DFT results

palladium monogermanide in P6_3/mmc | DFT (r2SCAN) | mean atomic volume: 16.8 A^3/atom [lab value: PdGe (Pnma): volume 15.75 Å³/atom (diffraction)]
C8H6N2O2S4 in P-1, at a pressure of 2 GPa | HSE06+D3 | mean atomic volume: 11.3 A^3/atom [lab value: C8H6N2O2S4 (P-1) at ambient pressure: volume 12.81 Å³/atom (298 K, diffraction)]